First-principles data

r²SCAN gives alpha-Mg (at 8 GPa) a minimum optical phonon frequency ω_min at the Γ point (imaginary modes negative) of 156.5 cm^-1.
PET-OMAD-S (machine-learned potential) predicts that scheelite-type PbWO4 (space group I41/a) has an elastic modulus C44 of 21.24 GPa, a Hill-averaged Poisson ratio of 0.352, a longitudinal sound velocity v_l (polycrystalline) of 3.442 km s⁻¹, an isotropic aggregate V_S of 1.644 km s⁻¹ and a Θ_D (elastic) of 223.9 K.
r²SCAN predicts that YLuAl2O6 (space group I-42m) (on the lattice of LaLuAl2O6) has a calculated band-gap energy of 4.3 eV.
rev-vdW-DF2 gives CdTeMoO₆ (space group P4̄2₁m) a ΔE_f of -1.7 eV per atom.
GGA-PBEsol predicts that ordered Sc₀.₅Ga₀.₅N (space group P3m1) (+4.5% (112̄0) biaxial strain, out-of-plane dimension fixed) has a minimum optical phonon frequency ω_min at the Γ point (imaginary modes negative) of 142.0 cm^-1, a one-third of the trace of the high-frequency dielectric tensor of 6.902 and a polarization-averaged long-wavelength refractive index of 2.627.
PBE+D3(BJ) predicts that ordered W₀.₇₅Mo₀.₂₅S₂ (space group Imm2) (-3% (010) biaxial strain) has a cell volume per atom of 17 Å3/atom.
vdW-DF-cx gives Ni₃PtGe₄ (space group Pm) (+4.5% (001) biaxial strain, out-of-plane dimension fixed) (remark: doubtful: it includes the strain energy of another functional's geometry) an E_strained − E_unstrained of 74.93 meV/atom.
GGA-PBE gives defect chalcopyrite CdIn2Se4 (space group I-4) a total energy with respect to the I4̄2m structure of -2.77 meV/atom.
In experiments on unstrained KAlSiO4 (P63), the volume is 14.32 Å³/atom (diffraction). GGA-PBEsol predicts that kalsilite (KAlSiO4) (space group P63) (+2% biaxial strain in the (0001) plane) has a cell volume per atom of 15 Å3/atom.
GGA-PBEsol predicts that GeSi₅C₅Sn (space group Cm) (shear strain of +1.2% between the [100] and [010] directions) has a D(E) averaged from about 0.4 eV below to about 0.4 eV above E_F of 0.094 states/eV per atom, an E_strained − E_unstrained of 0.479 meV/atom and a shear stress τ of 1.057 GPa.
GGA-PBE gives double perovskite MoZnBa₂O₆ (at 16 GPa) a cell volume per atom of 13 Å3/atom.
MACE-MPA-0 (machine-learned potential) predicts that SnMgLa₂O₆ (space group P4/mmm) has a minimum optical phonon frequency ω_min at the Γ point (imaginary modes negative) of -103.3 cm^-1.
GGA-PBEsol predicts that PbFeRu₂ (space group Fm3̄m) has a minimum optical phonon frequency ω_min at the Γ point (imaginary modes negative) of 162.7 cm^-1.
DFT-LDA predicts that InPb₂SbO₆ (space group P4/mmm) has a cell volume per atom of 13 Å3/atom.
GGA-PBEsol gives CsFeMo2O8 (space group P-3m1) a cell volume per atom of 19 Å3/atom.
GGA-PBEsol predicts that ordered Hf₀.₅Zr₀.₅N (space group P3m1) has a D(E) averaged from about 0.4 eV below to about 0.4 eV above E_F of 0.318 states/eV per atom and an energy relative to the P3̄m1 ordering of -4.134 meV/atom.
GGA-PBEsol gives Ta₂ZnO₆ (space group P4₂/mnm) a minimum optical phonon frequency ω_min at the Γ point (imaginary modes negative) of 40.89 cm^-1.
GGA-PBEsol predicts that D022 Pd₃Nb (space group I4/mmm) (+1.6% (100) biaxial strain) has a D(E) averaged from about 0.2 eV below to about 0.2 eV above E_F of 0.481 states/eV per atom and a mean magnitude of the group velocity on the Fermi surface of 4.495 10⁵ m/s.
AM05 predicts that MgSiP₂ (space group Pna2₁) (remark: doubtful: it includes the strain energy of another functional's geometry) has a ΔE_f of -0.4 eV per atom.
r²SCAN predicts that TiWAl6 (space group C2/m) (+3% uniaxial strain along [010]) has a cell volume per atom of 15 Å3/atom.
GGA-PBEsol predicts that NbVCN (space group R3m) has a basal-plane ρλ of 7.752 10⁻¹⁶ Ω m² and a product of resistivity and electron mean free path along the c direction of 14.69 10⁻¹⁶ Ω m².
SCAN gives Co₃Ti₃Ge₂Si (space group P6̄2m) (+1% (0001) biaxial strain) a degree of spin polarisation around E_F of -19.32 % and a largest local magnetic moment (spin contribution) of 1.153 Bohr magnetons.
DFT-LDA predicts that SnCdTi₄C₂ (space group P6̄m2) (+1.2% (0001) biaxial strain) has an ε_⊥ (normal to the (0001) plane) of -0.619 %.
DFT-LDA gives HfWO5 (space group Pmma) (remark: doubtful: it includes the strain energy of another functional's geometry) a ΔE_f of -3.0 eV per atom.
MACE-MPA-0+D3(BJ) (machine-learned potential) gives CuAsBr₄ (space group C2/m) (at 1.5 GPa) (remark: without LO-TO splitting) a highest phonon wavenumber at q = 0 (without LO–TO splitting) of 224 cm^-1.
GGA-PBE predicts that In₃Sc₂Y₃N₈ (space group Pm) (uniaxial strain ε = +1.5% along [010]) has an E_strained − E_unstrained of 1.013 meV/atom and a uniaxial stress (+ tensile, − compressive) of 1.166 GPa.
vdW-DF-C09 gives ordered Zr₀.₁₂₅Ti₀.₈₇₅N (space group C2/m) a D(E) averaged from about 0.4 eV below to about 0.4 eV above E_F of 0.393 states/eV per atom.
GGA-PBE gives cubic perovskite AlYO₃ a hole effective mass (harmonic mean over directions) of 0.731 m₀, a Hill-averaged shear modulus G_H of 136.9 GPa, a modulus of elasticity (Hill average) of 334.2 GPa, an elastic modulus C11 of 365.4 GPa and an elastic modulus C12 of 117.0 GPa.
GGA-PBEsol predicts that CuMg₄O₅ (space group I4/mmm) (+1% (001) biaxial strain) has a cell volume per atom of 9 Å3/atom.
GGA-PBE gives NiPt₂VSi₂ (space group Pmc2₁) (with the lattice vectors of VCo₂NiSi₂) a D(E) averaged from about 0.4 eV below to about 0.4 eV above E_F of 0.728 states/eV per atom, a degree of spin polarisation around E_F of -1.15 % and a largest local magnetic moment (spin contribution) of 0.523 Bohr magnetons.
GGA-PBEsol predicts that double perovskite OsLiBa₂O₆ (+1.5% (111) biaxial strain) (remark: doubtful: the smearing may have much effect on the result) has a largest local magnetic moment (spin contribution) of 0.000 Bohr magnetons.
PET-OMat-S (machine-learned potential) gives ordered Sn₀.₅Ge₀.₂₅Si₀.₂₅ (space group Pmm2) (+2% (001) biaxial strain) an E_strained − E_unstrained of 5.666 meV/atom and a mean in-plane stress σ_∥ (positive = tensile) of 1.553 GPa.